ScBiO2Te (I4mm) (-2% biaxial strain in the (110) plane) was studied in PET-OMAD-S (machine-learned potential), where its atomic volume equals 17.2 A^3/atom.

Cs2CuF4 (I4/mmm) was studied in SevenNet-l3i5 (machine-learned potential), where its atomic volume equals 19.8 A^3/atom.

FeNi2B3 (C2/m) was studied in DFT (PBE), where its atomic volume equals 8.0 A^3/atom.

Within PET-MAD-S 1.6 (machine-learned potential), Na2CO3 (C2/m) is found to have an atomic volume of 11.2 A^3/atom. As measured, it has a volume of 11.56 Å³/atom (295 K, diffraction).

CoAg (Cmmm) was studied in DFT (PBE), where its atomic volume equals 14.7 A^3/atom.

scotlandite (PbSO3) was studied in DFT (PBEsol), where its atomic volume equals 14.4 A^3/atom. In the lab, it shows a volume of 14.77 Å³/atom (diffraction).

Co3NiCu3Zn (P-6m2) (at 8 GPa) was studied in MACE-MPA-0 (machine-learned potential), where its atomic volume equals 11.1 A^3/atom.

Ba2TiSnO6 (Amm2) (+0.8% uniaxial strain along [100]) was studied in DFT (PBEsol), where its atomic volume equals 13.5 A^3/atom.

Within SevenNet-l3i5 (machine-learned potential), Hf2Pb3C3Sn2 (R3m) is found to have an atomic volume of 21.6 A^3/atom.

Within r2SCAN meta-GGA, SnGe (Imm2) is found to have an atomic volume of 28.8 A^3/atom.

Li2Co3F8 (R-3m) was studied in rev-vdW-DF2, where its atomic volume equals 11.5 A^3/atom.

SiC (Pmm2) (-1.2% biaxial strain in the (010) plane) was studied in r2SCAN meta-GGA, where its atomic volume equals 10.4 A^3/atom. In experiments on unstrained SiC (R3m), the volume is 10.36 Å³/atom (diffraction).

In5GaSb6 (P-4m2) was studied in r2SCAN meta-GGA, where its atomic volume equals 34.2 A^3/atom.

Within r2SCAN meta-GGA, CrF2 (P21/c) (+2.25% uniaxial strain along [100]) is found to have an atomic volume of 13.0 A^3/atom. In experiments on unstrained CrF2 (P21/c), the volume is 12.96 Å³/atom (diffraction).

Hf4S7Se (P3m1) (-0.75% biaxial strain in the (0001) plane) was studied in r²SCAN+rVV10, where its atomic volume equals 22.4 A^3/atom.

Within optB88-vdW, Cd4SSeTe2 (Pm) (+1.2% biaxial strain in the (001) plane) is found to have an atomic volume of 32.5 A^3/atom.